We ran DFT (r2SCAN) on SnTe in R$\bar{3}$m and found that its D$_{calc}$ is 5.73 g/cm³, its energy relative to competing phases is 7 meV atom⁻¹ and its E$_{coh}$ is 3.02 eV per atom. When SnTe (Fm-3m) is measured, the cohesive energy is 568 kJ/mol (heats of formation). When SnTe (rock salt, Fm-3m) is measured, the density is 6.44 g/cm³ (300 K).
We ran DFT (r2SCAN) on Re2Pt4Si in P4/mmm and found that its mean atomic volume is 15.1 Å³/atom.
We ran r2SCAN+rVV10 on K2PtS2 in Immm and found that its mean atomic volume is 23.6 Å³/atom. Experimentally, K2PtS2 (Immm) has a volume of 23.82 Å³/atom (diffraction).
When chalcopyrite ZnGeN$_2$ is calculated with hybrid DFT (HSE06), the calculated smallest valence-to-conduction band separation at the same k-point is 3.00 eV. In the lab, ZnGeN2 (Pna21) shows a band gap of 3.4 eV (direct).
We ran r2SCAN with independent particles and HSE06's gap, at long wavelengths on SnHf$_2$BaO$_6$ in R3m and found that its zero-frequency birefringence at the independent-particle level is 0.043 and its n(0) (IPA) is 2.15.
When AlNaSiS$_4$ in I$\bar{4}$ is calculated with DFT (r2SCAN), the electronic dielectric constant is 4.14, the frequency of the softest optical mode at the Brillouin-zone center is 95 cm-1, the top of the phonon spectrum at Γ with the LO–TO correction applied is 570 cm-1 and the average frequency ω$_{avg}$ of the polar lattice vibrations is 166 cm-1.
We ran DFT (r2SCAN) on ZrCuH3 in Cmcm and found that its D$_{calc}$ is 6.43 g/cm³, its energy relative to competing phases is 27 meV atom⁻¹, its E$_{coh}$ is 3.67 eV per atom and its D(E$_F$) is 0.14 per eV per atom.
When Rh$_2$HfMg in Fm$\bar{3}$m is calculated with DFT (r2SCAN), the current spin polarization P (majority minus minority) is 0.0 %.
We ran DFT (r2SCAN) on Ag$_3$Y$_2$La in P$\bar{3}$m1 and found that its mean atomic volume is 25.2 Å³/atom.
When PbTl$_2$Sc$_6$Y$_3$C$_3$ in C2/m is calculated with DFT (r2SCAN), the net magnetic moment μ is 0.00 μB/atom.
When β-BiI (temperature: 600, bands: hse06, doping: 20) is calculated with r2SCAN's bands fitted to HSE06's (without spin-orbit coupling), the input band gap at the HSE06 level (below zero for overlapping bands) is 1.24 eV.
We ran DFT (r2SCAN) on CuK$_2$CsSi$_4$ in Ama2 and found that its heat of formation is -0.10 eV per atom.
When MgYS$_2$ in R$\bar{3}$m is calculated with r2SCAN+rVV10, the mean atomic volume is 19.3 Å³/atom.
When TiBeCs$_2$O$_4$ in Pnma is calculated with DFT (r2SCAN), the D$_{calc}$ is 4.41 g/cm³, the energy relative to competing phases is 45 meV atom⁻¹ and the E$_{coh}$ is 5.31 eV per atom.
We ran r2SCAN+rVV10 with independent particles and HSE06's gap on GeAsSe in C2/m (gap: HSE06, wavelength: 589, thickness: 500) and found that its IPA optical dielectric constant is 8.15.
When ScCsO$_2$ in P6$_3$/mmc is calculated with hybrid DFT (HSE06), the calculated band gap is 3.80 eV.